DFT results

Within r²SCAN, Ba₂ZrPbO₆ (I4/m, #87) (remark: doubtful) is found to have a harmonic average of the effective mass of holes over crystal directions of 1.866 m_0.
YSc₄In₃N₈ (Pm, #6) was studied in PBEsol, where its harmonic average of the effective mass of holes over crystal directions equals 0.588 m_0.
CaZn₂P₂ (P3̄m1, #164) ((112̄0) plane strained biaxially by -0.75%) was studied in PBEsol, where its harmonic average of the effective mass of holes over crystal directions equals 0.218 m_0, its strain-induced change in total energy equals 1.210 meV atom⁻¹ and its mean biaxial stress (tension positive) equals -1.248 GPa.
K3NaTe2O8 (P-3m1) was studied in optB88-vdW, where its harmonic average of the effective mass of holes over crystal directions equals 2.839 m_0.
Zn₄GeSiO₈ (I4̄, #82) (uniaxial ε_[110] = +2%, ε_⊥ = 0) was studied in PBEsol+D3 (remark: doubtful), where its harmonic average of the effective mass of holes over crystal directions equals 3.785 m_0.
MgO was studied in PBE, where its harmonic average of the effective mass of holes over crystal directions equals 0.853 m_0.
Within PBE+D3(BJ), Cs2SiTe4 (P-1) (remark: doubtful) is found to have a harmonic average of the effective mass of holes over crystal directions of 0.598 m_0.
2H-MoTe₂ (P6₃/mmc, #194) ((0001) plane strained biaxially by +0.75%) was studied in rev-vdW-DF2, where its harmonic average of the effective mass of holes over crystal directions equals 1.393 m_0, its strain-induced change in total energy equals 1.234 meV atom⁻¹ and its mean biaxial stress (tension positive) equals 1.103 GPa.
CaAl₂HfO₆ (Imm2, #44) (+2.4% [100] uniaxial strain) was studied in WC, where its harmonic average of the effective mass of holes over crystal directions equals 1.277 m_0.
Li₄AgI₅ (I4/mmm, #139) was studied in WC, where its harmonic average of the effective mass of holes over crystal directions equals 0.443 m_0.
Cs₂PbSnBr₆ (P4/m, #83) was studied in RPBE, where its harmonic average of the effective mass of holes over crystal directions equals 0.204 m_0.
Cu₄In₃GaO₈ (P3̄m1, #164) ((0001) plane strained biaxially by +1.5%) was studied in PBEsol, where its harmonic average of the effective mass of holes over crystal directions equals 2.628 m_0, its strain-induced change in total energy equals 3.093 meV atom⁻¹ and its mean biaxial stress (tension positive) equals 2.763 GPa.
GaAl₂BN₄ (Pm, #6) was studied in PBEsol, where its harmonic average of the effective mass of holes over crystal directions equals 0.764 m_0.
Within rSCAN, Na₂Be₃S₄ (P6̄m2, #187) (remark: doubtful) is found to have a harmonic average of the effective mass of holes over crystal directions of 0.739 m_0.
Within optB88-vdW, ScInGaN₃ (Imm2, #44) is found to have a harmonic average of the effective mass of holes over crystal directions of 0.816 m_0, a polycrystalline shear modulus in the Voigt-Reuss-Hill approximation of 51.30 GPa, an E_VRH of 136.6 GPa, a VRH Poisson's ratio of 0.331 and an isotropic aggregate V_P of 6.210 km s⁻¹.
Within GFN1-xTB (tight binding), ScB₃N₄ (Imm2, #44) (at a pressure of 3 GPa) (remark: doubtful: it relaxed to a cell whose proportions differ from the given one's by over 8%) is found to have a harmonic average of the effective mass of holes over crystal directions of 4.490 m_0.
Cs₂Pb₂Cl₃Br₃ (P4̄m2, #115) ((001) plane strained biaxially by +2%) was studied in PBE, where its harmonic average of the effective mass of holes over crystal directions equals 0.212 m_0 and its mean biaxial stress (tension positive) equals 0.898 GPa.
Within PBE+rVV10L, cubic Cs₃Sb (Fm3̄m, #225) (uniaxial ε_[110] = -3%, ε_⊥ = 0) (remark: doubtful) is found to have a harmonic average of the effective mass of holes over crystal directions of 0.692 m_0.
Within PBE+D3(BJ), AgHgAsS3 (Cc) (+1% biaxial strain in the (001) plane) (remark: doubtful) is found to have a harmonic average of the effective mass of holes over crystal directions of 1.187 m_0.
Within PBE, Pb2SeTe (P3m1) is found to have a harmonic average of the effective mass of holes over crystal directions of 0.462 m_0.
Within PBEsol, α-CsPbBr₃ is found to have a harmonic average of the effective mass of holes over crystal directions of 0.134 m_0. Experiment gives CsPbBr3 (Pnma) a hole mass of 0.24 m_e (single crystal, angle-resolved photoelectron spectroscopy).
LiCuCl₂ (R3̄m, #166) (at a pressure of 6 GPa) was studied in r²SCAN+D3(BJ), where its harmonic average of the effective mass of holes over crystal directions equals 1.530 m_0.
Within r²SCAN+rVV10, Ga₄PAs₃ (Amm2, #38) (+3% biaxial (001) strain at constant perpendicular cell length) is found to have a harmonic average of the effective mass of holes over crystal directions of 0.109 m_0, a strain-induced change in total energy of 20.64 meV atom⁻¹ and a mean biaxial stress (tension positive) of 4.715 GPa.
YSc₃Al₂N₆ (C2, #5) ((001) plane strained biaxially by -2%) was studied in PBE, where its harmonic average of the effective mass of holes over crystal directions equals 0.425 m_0, its strain-induced change in total energy equals 13.54 meV atom⁻¹ and its mean biaxial stress (tension positive) equals -10.05 GPa.